DFT results

At the DFT-r2SCAN level, sodium orthotitanate (Na₄TiO₄) [P1̄] shows a ΔEf of -2.31 eV/atom.
According to VASP (r2SCAN), InP with 1×10¹³ cm⁻³ Cd at +0.58% strain (remark: the next with an even envelope) has an energy splitting to the next level of 27.3 meV.
At the r2SCAN+rVV10 level, Cl6 Hg1 Sn1 [P312] shows a ΔEf of -1.02 eV/atom.
According to VASP (PBEsol with hybrid band edges), as-grown Ge:Ga (Ga concentration 10^19.5 cm⁻³, growth at 600 °C) (remark: an upper limit) has a log10 of the number of compensating elementary charges per cm³ of 12.
At the DFT-r2SCAN level, the (11-21) surface of Pt6Sn2P [P-62m] (remark: perhaps lowered by a distortion) shows an E_surf of 0.76 J/m^2.
According to DFT-r2SCAN, Ca2ScTaO6 [P21/c] has a ΔEf of -3.50 eV/atom.
According to our DFT code (PBEsol), Si: silicon with 2 Sn added and 3 Si removed, structure 56a57e has an E_rel (start = 0) of -0.41 eV.
At the DFT-r2SCAN level, a (101̄)-oriented surface of Ac1 Ag2 Ba1 [P2₁/m] shows an E_surf of 0.60 J/m^2.
According to DFT-r2SCAN, copper monochloride (CuCl) [Pa3̄] has a total magnetic moment per atom of 0.00 μ_B/atom.
At the DFT-PBEsol level, LaCuAsP [P4/nmm] shows a ΔEf of -0.96 eV/atom.
According to VASP (PBEsol), Cu Σ5(210) with Y has an ideal work of separation of 2.85 J/m^2, a solute segregation energy ΔE_seg of -1.62 eV per solute, a segregation energy E_seg of the most weakly bound solute atom of -1.62 eV and an excess volume per GB area ΔV/A of 1.07 Å.
According to r2SCAN+rVV10, the (001) surface of Au3In [Pmmn] (another cut) has a work function φ of 4.67 eV.
According to DFT-r2SCAN, TiNb5Ni2Si6 [Imm2] has a total magnetic moment per atom of 0.00 μ_B/atom.
At the r2SCAN+rVV10 level, Mg1 Na2 Sn1 [P6₃/mmc] shows a cell volume per atom of 27.2 Å3/atom. Measurements on Mg1 Na2 Sn1 (P63/mmc) find a volume of 27.85 Å³/atom (293 K, diffraction).
At the r2SCAN+rVV10 level, Tl2ICl [P4/mmm] shows a crystal density of 7.45 g cm⁻³, an energy above the lowest-energy combination of other phases of 21 meV atom⁻¹ and an atomization energy per atom of 2.82 eV/atom.
According to r2SCAN-D4, Ge in FER-type silica with 2 Ge has a CH₃CN binding energy (BE) of 67.7 kJ/mol, a ρ_calc of 2.05 g cm⁻³ and a limiting pore diameter of 4.1 Å.
According to vdW-DF3-opt2, I1 Ir1 Se1 [P6₃mc] has a total magnetic moment per atom of 0.00 μ_B/atom.
At the r2SCAN+rVV10 level, orthorhombic caesium lead chloride [Pnma] shows a cell volume per atom of 34.6 Å3/atom. In experiments on CsPbCl3 (Pm-3m), the volume is 35.22 Å³/atom (diffraction).
According to DFT-r2SCAN, Pd2 Pt1 Rb2 [C2/m] has a ΔEf of -0.05 eV/atom.
At the DFT-HSE06 level, Ca1 K1 N9 [R3̄m] shows a total magnetic moment per atom of 0.00 μ_B/atom.
According to DFT-r2SCAN, In1 Pt1 Th1 [P6̄2m] has a crystal density of 12.88 g cm⁻³, an energy above the lowest-energy combination of other phases of -58 meV atom⁻¹, an atomization energy per atom of 5.74 eV/atom and a DOS at the Fermi level of 0.41 per eV per atom.
At the DFT-r2SCAN level, Lu4 Pd3 [I4̄3d] shows a cell volume per atom of 22.2 Å3/atom.
At the DFT-r2SCAN level, a (001)-oriented surface of La2 Rh1 Si1 [Amm2] shows an E_surf of 0.68 J/m^2.
According to HSE06+D3, K1 Nb3 O12 Se2 [R3̄m] has a calculated band gap of 4.44 eV.